Calculated properties

r2SCAN+rVV10 predicts that BiNbSbSe6 in P1 has a density of 6.38 g/cm³, an energy above competing phases of 49 meV/atom, a cohesive energy of 3.66 eV/atom and a states at Fermi level of 0.18 per eV per atom.

r2SCAN+rVV10 gives AuSbTe3 in P1 a formation energy of -0.09 eV per atom.

r2SCAN+rVV10 gives CdZnSnSb2Te in P3m1 a formation energy of -0.15 eV per atom.

r2SCAN+U+rVV10 gives Ni2Mo2Cl11 in P-1 a calculated band gap of 1.00 eV.

r2SCAN+rVV10 predicts that Rh2Se3 in R-3c has a magnetic moment of 0.00 μB per atom.

r2SCAN+rVV10 gives NiAuSn2Bi4 in P3 a formation energy of -0.04 eV per atom.

r²SCAN gives BaPd3Si5 in R3m a calculated band gap of 0.00 eV.

r²SCAN predicts that FeRu in R-3m has a density of 10.05 g/cm³, an energy above competing phases of 154 meV/atom, a cohesive energy of 5.33 eV/atom and a states at Fermi level of 0.82 per eV per atom.

r2SCAN+rVV10 gives ScTeI7 in P-1 a formation energy of -0.71 eV per atom.

r2SCAN+rVV10 predicts that Nb2VS4 in Pbcm has a density of 5.08 g/cm³, an energy above competing phases of -8 meV/atom and a cohesive energy of 5.79 eV/atom.

Experiment gives Cu3As (phase not stated) a formation enthalpy of -11.7 kJ/mol, or -0.0303 eV/atom (298 K). r2SCAN+rVV10 predicts that Cu3As in C2/m (spin polarization neglected) has a formation energy of 0.03 eV per atom.

LDA gives LiFe2Pd3Al6 in P-3m1 a formation energy of -0.64 eV per atom.

r²SCAN gives Ta3Ni4 in I4/mmm a volume of 13.7 Å³ per atom.

r2SCAN+rVV10 gives Fr5BiH2 in Cmmm a formation energy of -0.34 eV per atom.

Measurements on LiMoN2 (R3) find a formation enthalpy of -390 kJ/mol (high-temperature calorimetry). r²SCAN gives LiMoN2 in P63/mmc a formation energy of -0.64 eV per atom.

HSE06 predicts that BeIn2Si5S12 in P1 has a calculated least direct gap of 3.59 eV.